DFT results

Crystal, Symmetry, Case, Method, Remark, Result, experimental value
β-GaS, P63/mmc, -, r2SCAN+rVV10, -, calculated smallest direct gap 2.137 eV, "smallest direct gap = 2.8 eV (298 K, approximate one-photon absorption edge)"
Hf3ZrO8, Amm2, +1.5% biaxial strain in the (001) plane, DFT (PBE), -, calculated smallest direct gap 4.213 eV, -
zinc selenate, "F-43m, No. 216", -, DFT (PBEsol), -, formation energy -0.02 eV atom⁻¹, ZnSeO4 (phase not stated): formation enthalpy = -674 kJ/mol
ordered In0.5Ga0.25Al0.25N, "P3m1, No. 156", -, GFN1-xTB (tight binding), -, average volume per atom 14.9 Å^3/atom, -
AuAlTeSe, "P4/nmm, No. 129", -, DFT (PBE), doubtful: it includes the strain energy of another functional's geometry, formation energy -0.15 eV atom⁻¹, -
FeCoNiPt, "P4/mmm, No. 123", -, EAM (force field), -, lowest zone-center optical phonon frequency (negative if imaginary) 94.73 1/cm, -
19H-silicon carbide, "P3m1, No. 156", uniaxial [0001] strain of +3%, DFT-LDA, -, calculated energy band gap 1.87 eV, "unstrained SiC (hexagonal, P63mc): band gap = 3.0 eV (293 K)"
ZrMoCN, "P3m1, No. 156", uniaxial [0001] strain of -1.5%, DFT-LDA, -, average volume per atom 11.1 Å^3/atom, -
In2HfTaSi2, P-3m1, -, DFT (PBE), -, average volume per atom 18.7 Å^3/atom, -
MgCd2O3, P-3m1, +1% biaxial strain in the (0001) plane, DFT (PBEsol), -, "strain energy per atom 1.608 meV/atom; average in-plane normal stress (+ tensile, − compressive) 2.296 GPa", -
Ga5AsSb4, Imm2, -1.5% uniaxial strain along [100], MACE-MPA-0 (machine-learned potential), -, strain energy per atom 1.388 meV/atom; applied uniaxial stress (σ > 0 for tension) -1.041 GPa, -
TiCoPtAl, "P4mm, No. 99", -, DFT (PBEsol), -, formation energy -0.69 eV atom⁻¹, -
MoNbN2, "P3m1, No. 156", at a pressure of 10 GPa, r2SCAN meta-GGA, -, lattice parameter a 3.494 Å; length of lattice vector c 13.21 Å; volumetric mass density 7.738 g/cm3; nearest-neighbor distance averaged over all atoms 2.043 Å; avg. NN distance at the Mo site (5 neighbors) 2.104 Å, -
BeHg3Zn2Te6, "Cm, No. 8", -, AM05, doubtful: it includes the strain energy of another functional's geometry, formation energy -0.24 eV atom⁻¹, -
In3Ga2AlP6, "C2, No. 5", -, PET-OMat-S (machine-learned potential), -, bulk modulus 68 GPa, -
ordered TiSi0.5Ge1.5, "C222, No. 21", -1% (001) biaxial strain, MACE-MPA-0 (machine-learned potential), -, average volume per atom 15.3 Å^3/atom, -
ordered Ge0.5Si0.5O2, "P321, No. 150", -, DFT (PBE), -, average volume per atom 17.3 Å^3/atom, -
MgPb, "Pmma, No. 51", +1.5% (001) biaxial strain, DFT (PBEsol), -, "mean Fermi velocity ⟨v_F⟩ 11.20 10⁵ m/s; average in-plane normal stress (+ tensile, − compressive) 1.067 GPa", -
Mg2ZnO3, C2/m, +0.75% biaxial strain in the (001) plane, DFT (PBE), -, lattice parameter a 13.27 Å; b-axis lattice constant 3.053 Å; length of lattice vector c 6.026 Å; volumetric mass density 4.530 g/cm3; nearest-neighbor distance averaged over all atoms 2.134 Å; min. O–1NN distance 2.117 Å, -
B6N5P, "P-62m, No. 189", at a pressure of 1.5 GPa, HSE06@PBE, -, calculated smallest direct gap 1.643 eV, -
copper indium oxide, "P4mm, No. 99", -, revPBE+D3(BJ), -, mean density of states in a window of roughly ±0.2 eV centred on E_F 0.306 states/eV per atom; mean Fermi velocity ⟨v_F⟩ 5.465 10⁵ m/s, -
S, P3221, -, r2SCAN meta-GGA, -, average volume per atom 27.3 Å^3/atom, "S (Fddd): volume = 25.76 Å³/atom (298 K, diffraction)"
ordered Rb0.5K0.5Cl, "P4/mmm, No. 123", uniaxial [001] strain of -1.6%, DFT (PBE), -, calculated energy band gap 4.76 eV, -
rhodium silicide, "P21/c, No. 14", -1% (100) biaxial strain, DFT (PBE), -, average volume per atom 13.4 Å^3/atom, unstrained RhSi (P21/c): volume = 13.04 Å³/atom (diffraction)
MnCoS, "P4/nmm, No. 129", -, BLYP, -, mean density of states in a window of roughly ±0.4 eV centred on E_F 0.709 states/eV per atom; spin polarization near the Fermi level -12.79 %; largest atomic spin magnetic moment 3.388 Bohr magnetons, -
MgSnO2, "Ama2, No. 40", -, HSE06@PBE, -, calculated energy band gap 1.65 eV, -
Ba2SrTi3O9, "P4mm, No. 99", -2.4% (001) biaxial strain, rigid-ion Morse (force field), doubtful, average volume per atom 12.3 Å^3/atom, -
TiSSe, -, sheet, LDA+SOC, -, mean density of states in a window of roughly ±0.2 eV centred on E_F 0.289 states/eV per atom, -
TiPd2Zn, "P4/mmm, No. 123", +1% (001) biaxial strain, RPBE, -, average volume per atom 15.9 Å^3/atom, -
ordered AlAs0.5Sb0.5, "R3m, No. 160", "[1-100], [0001] shear strain component = +4.5%", PET-OMat-S+D3(BJ) (machine-learned potential), without LO-TO splitting, highest-frequency Γ mode without LO–TO splitting 364 1/cm, -
Pb3S2Se, "I4/mmm, No. 139", -1% (001) biaxial strain, DFT (PBEsol), -, "strain energy per atom 2.794 meV/atom; average in-plane normal stress (+ tensile, − compressive) -1.665 GPa", -
AlB7N8, P-6m2, -, optB88-vdW, -, effective mass of electrons 0.69 m_0, -